Simulation summary

Task: estimate the r2SCAN+D3(BJ) result for Y2GeMoO8 [I-4].
Answer: static dielectric constant 15.7

Q: What does GGA-PBEsol give for NaPSe3 [C2/m]?
A: The static dielectric constant is 11.8.

Task: estimate the GAM result for ordered Ba0.5Sr0.5Al2O4 [P1].
Answer: static dielectric constant 13.0

Q: What does GGA-PBEsol give for scandium arsenate (ScAsO4) [Cmcm]?
A: The static dielectric constant is 12.8.

Q: What does GGA-PBEsol give for ScSiGeTaO8 [I-4m2]?
A: The static dielectric constant is 15.4.

Task: estimate the GGA-PBEsol result for Cs2PbBr4 [C2/m] (remark: doubtful).
Answer: static dielectric constant 11.6

Q: What does GGA-PBEsol give for NaZn2AlSeS3 [Cm]?
A: The static dielectric constant is 8.4.

Q: What does GGA-PBEsol give for KLi2SbSe4 [I-42m] (remark: doubtful)?
A: The static dielectric constant is 9.0.

Task: estimate the r²SCAN result for CaUO4 [R-3m].
Answer: static dielectric constant 18.1

Q: What does GGA-PBEsol give for K3CdH5 [I4/mcm]?
A: The static dielectric constant is 9.0.

Task: estimate the GGA-PBEsol result for BeZn2SSe2 [Imm2].
Answer: static dielectric constant 9.3

Q: What does N12 give for CaMg2S3 [P-3m1]?
A: The static dielectric constant is 14.9.

Task: estimate the GGA-PBEsol result for Fr2NaTlCl6 [Fm-3m].
Answer: static dielectric constant 9.4

Q: What does GGA-PBEsol give for AuBS2 [P21] (remark: doubtful)?
A: The static dielectric constant is 14.1.

Task: estimate the GGA-PBEsol result for YF3 [Pm-3m].
Answer: static dielectric constant 6.3
When YF3 (Pnma) is measured, the static permittivity is 9.723 (along b, 295 K, polarized infrared reflectance).

Task: estimate the GGA-PBEsol result for HfMoO5 [C2/c] (remark: doubtful: it relaxed to a cell whose proportions differ from the given one's by over 8%).
Answer: static dielectric constant 23.6

Task: estimate the GGA-PBEsol result for K4ZnAsP [R3m] (remark: doubtful).
Answer: static dielectric constant 8.6

Q: What does GGA-PBEsol give for AlGa2B3N6 [P31m]?
A: The static dielectric constant is 10.4.

Q: What does GGA-PBEsol give for cubic spinel zinc germanate?
A: The static dielectric constant is 12.5.
Experimentally, Zn2GeO4 (R-3) has a static permittivity of 7.02 (polycrystal, infrared dispersion analysis).

Q: What does GGA-PBEsol give for Ga2Al3N5 [Imm2]?
A: The static dielectric constant is 9.1.

Task: estimate the GGA-PBEsol result for Rb2CaZn2Se2S2 [Cm].
Answer: static dielectric constant 10.2

Q: What does GGA-PBEsol give for magnesium germanium nitride (MgGeN2) [P21/c]?
A: The static dielectric constant is 8.6.

Q: What does GGA-PBEsol give for CaMgW2O8 [I-4]?
A: The static dielectric constant is 18.8.

Task: estimate the GGA-PBEsol result for Ca2ZnNAs [P21/m] (remark: doubtful).
Answer: static dielectric constant 19.7